Computed values

Formula & Space group & Method & Result & experiment \\
\hline
InAlF4 & I4/mcm & r2SCAN, on the structure from r2SCAN & electronic contribution to the dielectric constant (r2SCAN) 3.19 & - \\
thorium titanate & C2/c & DFT-r2SCAN & κ$_L$ (avg., isotopically pure, 300 K, r2SCAN-BTE) 4.22 W m⁻¹ K⁻¹; relative weight of four-phonon processes in the scattering of heat-conducting phonons at 300 K (r2SCAN Boltzmann transport) 6 % & - \\
Tl$_2$Ti$_2$C & P$\bar{3}$m1 & DFT-r2SCAN & calculated bandgap 0.00 eV & - \\
VZn$_2$N$_3$ & Cmc2$_1$ & DFT-HSE06 & calculated minimum vertical gap between the valence and conduction bands 2.52 eV & VZn2N3 (alloy, P63mc): band gap = 2.15 eV (film, optical transmittance edge) \\
lead tellurite & R3m & HSE06 with spin-orbit coupling & Rashba parameter at the conduction band minimum (HSE06) 0.24 eV Å; HSE06 single-axis weight of the spin polarisation at the bottom of the conduction band 50 %; HSE06 overall share of conduction-band-edge spins along a single axis 50 %; HSE06 VBM valley splitting 0.000 meV; HSE06+SOC band gap indirectness (E$_{dir}$ − E$_g$) 0.00 eV & - \\
RhNbGe & Pnma & DFT-r2SCAN & RMS Fermi velocity v$_F$,rms 2.82 10⁵ m/s & - \\
Pd$_3$ScH$_2$ & I4/mmm & DFT-r2SCAN & r2SCAN electron-phonon resistivity at 300 K in the lowest-resistivity direction 11.78 uOhm cm; ρ$_{max}$/ρ$_{min}$ over crystal directions in r2SCAN 1.23; phonon contribution to the resistivity at 77 K (Ziman formula, r2SCAN meta-GGA) 1.39 uOhm cm; phonon-limited TCR at 300 K 0.429 % per K; Drude relaxation time at 300 K (r2SCAN) 22.9 fs; plasma energy ħω_p (r2SCAN) 4.13 eV & - \\
niobium oxide diiodide & C2 & r2SCAN+D4 & mean atomic volume 27.7 Å³/atom & - \\